Simulation summary

intermetallic BaAgSn$_6$ (space group #123) by HSE06 hybrid DFT → calculated band gap 0.00 eV
HBr phase III, under biaxial strain of +2.4% in the (001) plane by GW (G₀W₀@PBE) → calculated band gap 7.27 eV
Sr$_2$Cu$_3$O$_5$ (strontium copper oxide) (space group #65), under biaxial strain of -2% in the (010) plane by PBEsol+DMFT → calculated band gap 0.00 eV
ScAlBr$_6$ (scandium aluminum bromide) (space group #225), constrained to the ScGaBr$_6$ lattice by DD-r²SCANH → calculated band gap 3.31 eV
ScTiTa2O8 (space group P2) by PBEsol+DMFT → calculated band gap 0.81 eV
kesterite Cu2CdGeSe4 (space group I-4) by SG4 → calculated band gap 0.00 eV; vs lab value: Cu2CdGeSe4 (I-42m): band gap 1.14 eV (powder, external quantum efficiency edge)
Zr2RhNiCu2In2 (space group P-4m2) by HSE06 hybrid DFT → calculated band gap 0.00 eV
ordered Ga$_{0.6}$Al$_{0.4}$P$_{0.8}$Sb$_{0.2}$ (space group #44) by MN15 → calculated band gap 2.90 eV
intermetallic Ti$_4$NbW$_3$Cu$_4$ (space group #42) by HSE12s → calculated band gap 0.00 eV
C15 LaOs$_2$ (space group #227) by PBEsol+SOC → calculated band gap 0.00 eV; vs lab value: band gap 0 eV (C15, a metal, no gap)
ZrMo2Mn (space group F-43m), on the lattice of TiMo2Mn by r2SCAN meta-GGA → calculated band gap 0.00 eV
BaCaCdP$_2$ (barium calcium cadmium phosphide) (space group #36) by PBEsol+D3 → calculated band gap 0.83 eV
Mg2Pb3Se3S2 (space group Imm2) by DFT (PBEsol) → calculated band gap 0.68 eV
ordered MgSe$_{0.8}$Te$_{0.2}$ (space group #139) by HSE06 hybrid DFT → calculated band gap 2.12 eV
BiCrCl$_6$ (bismuth chromium chloride) (space group #5), constrained to the BiCrBr$_6$ lattice by HSE06 hybrid DFT → calculated band gap 3.36 eV
C4H5N3O5 (space group P-1) by HSE06+D3(BJ) → calculated band gap 3.66 eV
intermetallic Cu$_4$Al (space group #166) by LAK → calculated band gap 0.00 eV
ordered Cd$_{0.4}$Mg$_{0.6}$Se (space group #119) by evGW@r²SCAN → calculated band gap 2.97 eV
intermetallic Pd$_{15}$AgSn$_4$ (space group #123) by HSE06 hybrid DFT → calculated band gap 0.00 eV
cubic BaTiO3 (space group Pm-3m) by r2SCAN meta-GGA → calculated band gap 2.17 eV; vs lab value: band gap 3.41 eV (thermal gap from high-temperature equilibrium conductivity (above 600 C), conductivity minimum vs PO2)
Zr$_3$MoSe$_6$ (zirconium molybdenum selenide) (space group #148) by HSE06 hybrid DFT → calculated band gap 0.00 eV
Pb$_2$SnO$_4$ (lead tin oxide) (space group #139), constrained to the Ba$_2$SnO$_4$ lattice by DFT (PBEsol) → calculated band gap 2.02 eV
F3 H6 O3 V1 (space group #160) by HSE03 → calculated band gap 3.39 eV
Ge1 In1 P1 (space group #160) by OFR2 → calculated band gap 0.00 eV
intermetallic ScV$_2$ (space group #191) by GW (G₀W₀@PBEsol) → calculated band gap 0.00 eV
orthorhombic LaTaO$_4$ by HSE06 hybrid DFT → calculated band gap 4.92 eV
PtNi5Al6 (space group Cmmm) by r2SCAN meta-GGA → calculated band gap 0.00 eV
C3H6N2S (space group P21/c), at 0.5 GPa by r²SCAN+D3(BJ) → calculated band gap 3.85 eV
Li$_3$NbO$_4$ (lithium niobium oxide) (space group #13) by WC → calculated band gap 3.94 eV
HfTi$_2$C$_2$ (hafnium titanium carbide) (space group #156), at 2.5 GPa by WC → calculated band gap 0.00 eV
Rb$_2$ReCl$_6$ (rubidium rhenium chloride) (space group #225) by DFT (PBEsol) → calculated band gap 0.82 eV
Pb3SnSeTe2S (space group Pmm2), -1.6% biaxial strain in the (001) plane by HSE06 hybrid DFT (remark: doubtful: the cells may differ in a second way, such as a distortion that only some of them made, so their differences needn't come from the stated change) → calculated band gap 0.26 eV